First-principles data

Crystal; Symmetry; System; Theory; Remark; Result; measured
ordered SnSi₁.₅Ge₀.₅C₂; R3m; at a pressure of 1.5 GPa; DFT-r2SCAN; -; density of states N(E) averaged over approximately EF ± 0.2 eV 0.096 states/eV per atom; -
Na₂HfAs₂; P3̄m1; using the Na₂ThAs₂ cell parameters; M06-SX; -; calculated Eg 0.82 eV; -
Ti5MoN6; P-3m1; -; SevenNet-l3i5 (machine-learned potential); without LO-TO splitting; highest Γ-point phonon frequency 599 cm-1; -
ordered Sn₀.₀₆₂₅Ge₀.₇₅Si₀.₁₈₇₅; P3m1; (0001) biaxial strain, ε = -1.5%; DFT (LDA); -; volume per atom 21.9 A^3/atom; -
Al₃B₄N₇; R3m; -; DFT-r2SCAN; -; hole effective mass mh* harmonically averaged over directions 0.875 m₀; -
cinnabar-type HgTe; -; (112̄0) biaxial strain, ε = +2%; DFT-PBEsol; without LO-TO splitting; highest Γ-point phonon frequency 163 cm-1; HgTe (zinc blende, F-43m): highest zone-centre phonon = 116 cm⁻¹ (film, 1.5 K, resonant Raman scattering)
CuNi₂Si; I4/mcm; using the PtNi₂Si cell parameters; DFT-PBEsol; -; electrical resistivity at 300 K 17.7 micro-ohm cm; -
TiW3CN3; Pmm2; -; DFT-PBEsol; -; formation energy -0.78 eV atom⁻¹; -